| Crystal | Symmetry | System | Method | Calculated smallest direct gap [eV] | lab value |
|---|---|---|---|---|---|
| MgZnO2 | P3m1 | +1.6% biaxial strain in the (0001) plane | HSE06@PBE | 3.293 | MgZnO2 (alloy, P63mc): band gap = 4.5 eV (film) |